Computed values

Formula; Space group; Case; Method; Result; lab value
hcp nickel; -; -; DFT (PBE); "C12 143.3 GPa; C13 122.7 GPa; C33 336.3 GPa; C44 56.19 GPa; maximum local spin moment 0.624 μB; Poisson's ratio (Voigt–Reuss–Hill average) 0.325"; "Ni (Fm-3m): ordered moment = 0.6 μB (for Ni, reduced to saturation at 0 K); Ni (fcc, Fm-3m): Poisson's ratio = 0.31"
Sn2GeSiO8; #35; -; r2SCAN meta-GGA; calculated direct gap E_g,dir 2.339 eV; -
delafossite PtCoO2; -; -; DFT (PBEsol); mean magnitude of the group velocity on the Fermi surface 6.354 10⁵ m/s; -
SnMoS4; #187; under biaxial strain of +1.5% in the (0001) plane, other dimensions fixed; DFT-LDA; lowest Γ-point phonon frequency excluding acoustic modes (imaginary reported as negative) -30.21 cm^-1; -